Calculated properties

NaFeF3 (space group Cmcm), spins alternating (001) planes; PW91; maximum local spin moment: 3.658 μB; vs experimental value: NaFeF3 (Pnma): ordered moment = 4.25 μB (for Fe, at 2 K, by neutron diffraction, on a powder)
Cr4CN3 (space group Pm-3m, cubic), pressure: 7.5 GPa; PBEsol (remark: doubtful); maximum local spin moment: 1.643 μB
Mn3Cs2GeP4 (space group C222, orthorhombic); PBE; maximum local spin moment: 3.320 μB
monoclinic nickel tungsten oxide, uniaxial strain ε = +2.4% along [100]; BLYP; maximum local spin moment: 1.559 μB; vs experimental value: unstrained NiWO4 (P2/c): ordered moment = 2.25 μB (single crystal, for Ni, single-crystal neutron diffraction)